* LiAlSe2 (space group I-42d), Ge substituting for Al, 10% Ge: RS-DDH theoretical largest E_g near the Fermi energy 1.808 eV, theoretical gap between the highest occupied and lowest unoccupied levels 1.195 eV, total spin moment m_s of the cell 1 μ_B, maximum local spin moment 0.165 μ_B; vs observed: undoped LiAlSe2 (Pna21): band gap = 3.6 eV (powder, optical band gap)
* Mg25Sn2Te27 (space group R3m), far pair: PBEsol0 (remark: doubtful: the step to a band edge, which was taken from another method's bands, may not hold here) theoretical largest E_g near the Fermi energy 2.359 eV, theoretical gap between the highest occupied and lowest unoccupied levels 2.359 eV
* In5GaSe6 (space group P3m1), neutral antisite Ga on the In sublattice (site 4 of 5), 36-atom cell: BEEF-vdW theoretical largest E_g near the Fermi energy 0.408 eV, theoretical gap between the highest occupied and lowest unoccupied levels 0.408 eV
* Mg3BN3 (space group P63/mmc), Fe substituting for Mg (4-fold site), 1 in 18: HSE06 theoretical largest E_g near the Fermi energy 1.377 eV, theoretical gap between the highest occupied and lowest unoccupied levels 1.038 eV, total spin moment m_s of the cell 4 μ_B, maximum local spin moment 3.512 μ_B
* VInSbF6 (space group P3), neutral vacant F site (2-fold site), 27-atom cell: TASK theoretical largest E_g near the Fermi energy 1.777 eV, theoretical gap between the highest occupied and lowest unoccupied levels 0.000 eV
* tetragonal strontium molybdate, Ca-on-Sr substitution, 1 in 8: HSE06 theoretical largest E_g near the Fermi energy 5.189 eV, theoretical gap between the highest occupied and lowest unoccupied levels 5.189 eV
* rhombohedral BiFeO3 (space group R3c), In substituting for Fe, 1 in 8: PBEsol theoretical largest E_g near the Fermi energy 0.872 eV, theoretical gap between the highest occupied and lowest unoccupied levels 0.872 eV
* Sr2PbO4-type cadmium stannate, Mo-on-Sn substitution, 1 in 4: HSE06 (remark: doubtful: the moment doesn't fit the electron count, so bands are partly filled on this k-mesh) theoretical largest E_g near the Fermi energy 1.133 eV, theoretical gap between the highest occupied and lowest unoccupied levels 0.000 eV, total spin moment m_s of the cell 1.5 μ_B, maximum local spin moment 0.987 μ_B
* LiCd2GaS4 (space group I-42m), neutral vacant Ga site, 32-atom cell: r2SCANh theoretical largest E_g near the Fermi energy 1.753 eV, theoretical gap between the highest occupied and lowest unoccupied levels 0.923 eV, total spin moment m_s of the cell 3 μ_B, maximum local spin moment 0.415 μ_B
* potassium hexachloromanganate(IV) (K2MnCl6) (space group Fm-3m): PBEsol theoretical largest E_g near the Fermi energy 1.104 eV, theoretical gap between the highest occupied and lowest unoccupied levels 1.104 eV
* zirconium germanate (ZrGeO4) (space group I41/a): SCAN+rVV10 theoretical largest E_g near the Fermi energy 4.564 eV, theoretical gap between the highest occupied and lowest unoccupied levels 4.564 eV
* Mo3Se4 (space group R-3): HISS theoretical largest E_g near the Fermi energy 1.705 eV, theoretical gap between the highest occupied and lowest unoccupied levels 0.134 eV; vs observed: band gap = 0 eV (Chevrel phase, a metal, no gap)
* In2Ga3P3As2 (space group Cm), Mg substituting for Ga (site 2 of 3), 1 in 9: HSE06 theoretical largest E_g near the Fermi energy 1.062 eV, theoretical gap between the highest occupied and lowest unoccupied levels 0.000 eV
* ordered Rb2S0.5Se0.5 (space group P4/mmm), neutral vacant S site, 48-atom cell: PBEsol theoretical largest E_g near the Fermi energy 1.451 eV, theoretical gap between the highest occupied and lowest unoccupied levels 0.541 eV
* ordered In0.25Ga0.75N (space group R3m), neutral antisite In on the Ga sublattice (site 2 of 3), 32-atom cell: TASK theoretical largest E_g near the Fermi energy 1.464 eV, theoretical gap between the highest occupied and lowest unoccupied levels 1.464 eV; vs observed: In0.25Ga0.75N (alloy, wurtzite, P63mc): band gap = 2.71 eV (film, spectroscopic ellipsometry)
* double perovskite LiLa2MoO6, neutral vacant La site, 40-atom cell: vdW-DF2 theoretical largest E_g near the Fermi energy 2.329 eV, theoretical gap between the highest occupied and lowest unoccupied levels 0.222 eV
* Ga4Al3P2As5 (space group Cm), neutral antisite As on the Ga sublattice (site 4 of 4), 42-atom cell: LDA theoretical largest E_g near the Fermi energy 0.531 eV, theoretical gap between the highest occupied and lowest unoccupied levels 0.531 eV
* Ga9TeSe5S3 (space group P31m), close pair: LDA theoretical largest E_g near the Fermi energy 0.685 eV, theoretical gap between the highest occupied and lowest unoccupied levels 0.685 eV
* Al3PAsSb (space group P3m1), Si-on-As substitution (site 1 of 2), 1 in 8: HSE06 (remark: doubtful) theoretical largest E_g near the Fermi energy 1.040 eV
* gadolinium pyrosilicate (Gd2Si2O7) (space group C2/m), neutral vacant Gd site, 33-atom cell: PBEsol theoretical largest E_g near the Fermi energy 3.191 eV, theoretical gap between the highest occupied and lowest unoccupied levels 0.000 eV
* ordered CuIn0.5Ga0.5Se2 (space group I-42m), Ge-on-Ga substitution, 1 in 4: HSE06 theoretical largest E_g near the Fermi energy 0.352 eV, theoretical gap between the highest occupied and lowest unoccupied levels 0.000 eV
* cubic yttria, As-on-O substitution, 1 in 24: evGW@r2SCAN theoretical largest E_g near the Fermi energy 2.631 eV, theoretical gap between the highest occupied and lowest unoccupied levels 2.631 eV; vs observed: undoped Y2O3 (Ia-3): band gap = 5.6 eV (approximate)
* CuInW2O8 (space group P2), neutral native W interstitial, 24-atom cell: r²SCAN theoretical largest E_g near the Fermi energy 0.221 eV, theoretical gap between the highest occupied and lowest unoccupied levels 0.221 eV
* BiNO4 (space group Aem2): TASK theoretical largest E_g near the Fermi energy 3.769 eV, theoretical gap between the highest occupied and lowest unoccupied levels 3.769 eV
* K2Sn2S5 (space group C2/c), neutral vacant S site (site 2 of 3), 36-atom cell: HSE06 theoretical largest E_g near the Fermi energy 1.787 eV, theoretical gap between the highest occupied and lowest unoccupied levels 1.787 eV; vs observed: undoped K2Sn2S5 (monoclinic, C2/c): band gap = 2.36 eV
* ordered Sc0.25Ga0.5Al0.25N (space group Cmmm), neutral vacant Sc site, 32-atom cell: HSE06 theoretical largest E_g near the Fermi energy 1.433 eV, theoretical gap between the highest occupied and lowest unoccupied levels 0.000 eV
* RbScCr2O8 (space group C2/m), neutral Li interstitial defect, 36-atom cell: DD-RSH-CAM (remark: doubtful) theoretical largest E_g near the Fermi energy 5.374 eV
* SnGeSSe (space group Pm): HSE06 theoretical largest E_g near the Fermi energy 0.631 eV, theoretical gap between the highest occupied and lowest unoccupied levels 0.631 eV
* ordered Sc0.625In0.25Al0.125N (space group C222), C-on-N substitution (next to 1 Al, 1 In and 4 Sc), 1 in 16: HSE06 theoretical largest E_g near the Fermi energy 1.678 eV, theoretical gap between the highest occupied and lowest unoccupied levels 0.000 eV
* wurtzite beryllium oxide (space group P63mc), Sb-on-Be substitution, 1 in 24: LAK theoretical largest E_g near the Fermi energy 2.290 eV, theoretical gap between the highest occupied and lowest unoccupied levels 0.000 eV; vs observed: undoped BeO (P63mc): band gap = 10.59 eV (ground-state structure, not zinc-blende)
* SrTa2V2O11 (space group Cm), Se-on-O substitution (site 7 of 8), 1 in 22: HSE06 theoretical largest E_g near the Fermi energy 2.895 eV, theoretical gap between the highest occupied and lowest unoccupied levels 2.895 eV
* CuPbF6 (space group P-1), neutral antisite Pb on the Cu sublattice, 32-atom cell: HSE06 (remark: doubtful) theoretical largest E_g near the Fermi energy 2.305 eV